Computed values

According to PET-OMat-S (machine-learned potential), Ca₂NiH₄ (space group No. 65) (remark: without LO-TO splitting) has a maximum zone-center phonon frequency (no LO-TO splitting) of 1466 cm-1. According to DFT-PBE, SiC₇ (space group No. 215) (+1.6% (001) biaxial strain) (remark: without LO-TO splitting) has a maximum zone-center phonon frequency (no LO-TO splitting) of 1186 cm-1. At the DFT-PBE level, La₆AlPb (space group No. 123) (remark: without LO-TO splitting) shows a maximum zone-center phonon frequency (no LO-TO splitting) of 169 cm-1. According to optB88-vdW, a freestanding sheet of PbSe (under an in-plane biaxial strain of +2.4%) (remark: without LO-TO splitting) has a maximum zone-center phonon frequency (no LO-TO splitting) of 170 cm-1. At the DFT-r2SCAN level, cubic GaN (remark: without LO-TO splitting) shows a maximum zone-center phonon frequency (no LO-TO splitting) of 546 cm-1. Measurements on GaN (F-43m) find a highest zone-centre phonon of 552 cm⁻¹. At the MACE-MPA-0+D3(BJ) (machine-learned potential) level, a freestanding sheet of MoSe₂ (remark: without LO-TO splitting) shows a maximum zone-center phonon frequency (no LO-TO splitting) of 339 cm-1. At the DFT-PBEsol level, TiSe (space group P63/mmc) (+2.4% biaxial strain in the (0001) plane) (remark: without LO-TO splitting) shows a maximum zone-center phonon frequency (no LO-TO splitting) of 267 cm-1. At the SevenNet-l3i5 (machine-learned potential) level, Ca2ZrTiO6 (space group Amm2) (remark: doubtful: it relaxed to a cell whose proportions differ from the given one's by over 8%; without LO-TO splitting) shows a maximum zone-center phonon frequency (no LO-TO splitting) of 789 cm-1. According to DFT-PBE, ordered K₀.₅Na₀.₅LiSe (space group No. 99) (-1% (001) biaxial strain) (remark: without LO-TO splitting) has a maximum zone-center phonon frequency (no LO-TO splitting) of 376 cm-1. At the SevenNet-l3i5 (machine-learned potential) level, Ni6HgSn (space group R-3m) (remark: without LO-TO splitting) shows a maximum zone-center phonon frequency (no LO-TO splitting) of 224 cm-1. At the PET-OMat-S (machine-learned potential) level, Zr₄AlN₃ (space group No. 194) (remark: without LO-TO splitting) shows a maximum zone-center phonon frequency (no LO-TO splitting) of 513 cm-1. According to rigid-ion Morse (force field), pyrite-type GeO₂ (remark: without LO-TO splitting) has a maximum zone-center phonon frequency (no LO-TO splitting) of 915 cm-1. Experiment gives GeO2 (rutile-type, P42/mnm) a highest zone-centre phonon of 873 cm⁻¹ (300 K, micro-Raman spectroscopy). At the MACE-MPA-0 (machine-learned potential) level, CoNi₃Cu₂Sn₆ (space group No. 164) (remark: without LO-TO splitting) shows a maximum zone-center phonon frequency (no LO-TO splitting) of 223 cm-1. According to DFT-r2SCAN, ordered Ga₀.₅Al₀.₅P₀.₅Sb₀.₅ (space group No. 25) (remark: without LO-TO splitting) has a maximum zone-center phonon frequency (no LO-TO splitting) of 397 cm-1. According to MACE-MPA-0 (machine-learned potential), Au₃In₅Sn₃Sb (space group No. 38) (remark: without LO-TO splitting) has a maximum zone-center phonon frequency (no LO-TO splitting) of 128 cm-1. According to DFT-r2SCAN, In₂AlP₂As (space group No. 156) (remark: without LO-TO splitting) has a maximum zone-center phonon frequency (no LO-TO splitting) of 382 cm-1. According to PET-OMat-S (machine-learned potential), CaPb₃ (space group No. 221) (remark: without LO-TO splitting) has a maximum zone-center phonon frequency (no LO-TO splitting) of 142 cm-1. At the PET-OMat-S (machine-learned potential) level, AuCd (space group No. 221) (constrained to the AuZn lattice) (remark: without LO-TO splitting) shows a maximum zone-center phonon frequency (no LO-TO splitting) of 180 cm-1. At the PBE+D3(BJ) level, ordered WS₁.₅Se₀.₅ (space group No. 156) (+2.4% (0001) biaxial strain, out-of-plane dimension fixed) (remark: without LO-TO splitting) shows a maximum zone-center phonon frequency (no LO-TO splitting) of 417 cm-1. At the SevenNet-0+D3(BJ) (machine-learned potential) level, KAlF₄ (space group No. 65) (remark: without LO-TO splitting) shows a maximum zone-center phonon frequency (no LO-TO splitting) of 737 cm-1. According to r²SCAN+D4, SrCdZnAs₂ (space group No. 156) (remark: without LO-TO splitting) has a maximum zone-center phonon frequency (no LO-TO splitting) of 192 cm-1. According to DFT-PBEsol, Cs₂LiBiBr₆ (space group No. 123) (remark: without LO-TO splitting) has a maximum zone-center phonon frequency (no LO-TO splitting) of 204 cm-1. At the DFT-PBEsol level, SrPbTi₂O₆ (space group No. 25) (shear strain of +3% between the [001] and [100] directions) (remark: without LO-TO splitting) shows a maximum zone-center phonon frequency (no LO-TO splitting) of 717 cm-1. At the PET-OMat-S (machine-learned potential) level, Ag₆SiMoO₈ (space group No. 146) (remark: without LO-TO splitting) shows a maximum zone-center phonon frequency (no LO-TO splitting) of 831 cm-1. At the rVV10 level, Zn₂AsI (space group No. 187) (under 0.5 GPa pressure) (remark: without LO-TO splitting) shows a maximum zone-center phonon frequency (no LO-TO splitting) of 174 cm-1. At the DFT-PBEsol level, α-quartz SiO2 (space group P3221) (-2% uniaxial strain along [0001]) (remark: without LO-TO splitting) shows a maximum zone-center phonon frequency (no LO-TO splitting) of 1136 cm-1. Experiment gives unstrained SiO2 (P3221) a highest zone-centre phonon of 1157 cm⁻¹ (1.5 K, infrared reflectivity fit). At the DFT-PBEsol level, Ti₂Al₃ (space group No. 166) (remark: without LO-TO splitting) shows a maximum zone-center phonon frequency (no LO-TO splitting) of 327 cm-1. At the DFT-PBEsol level, Sn (space group No. 63) (remark: without LO-TO splitting) shows a maximum zone-center phonon frequency (no LO-TO splitting) of 201 cm-1. In the lab, Sn (β-Sn, I41/amd) shows a highest zone-centre phonon of 132.5 cm⁻¹ (Γ5 mode, neutron scattering). At the DFT-PBE level, half-Heusler ZrPtGe (space group No. 216) (constrained to the TiPtGe lattice) (remark: without LO-TO splitting) shows a maximum zone-center phonon frequency (no LO-TO splitting) of 247 cm-1. At the PET-OMat-S (machine-learned potential) level, CuZn4As3 (space group P-6m2) (remark: without LO-TO splitting) shows a maximum zone-center phonon frequency (no LO-TO splitting) of 195 cm-1. According to DFT-PBE, Sn2CGe (space group R3m) (remark: without LO-TO splitting) has a maximum zone-center phonon frequency (no LO-TO splitting) of 502 cm-1. According to PET-MAD-S 1.6 (machine-learned potential), MgCdZnS₃ (space group No. 156) (remark: without LO-TO splitting) has a maximum zone-center phonon frequency (no LO-TO splitting) of 343 cm-1.